AlH2P3O10 (P21/c): theory against experiment

### Volume
| source | value | notes |
|---|---|---|
| r²SCAN | 11.02 Å³/atom | calculated |
| experiment | 11.01 Å³/atom | diffraction |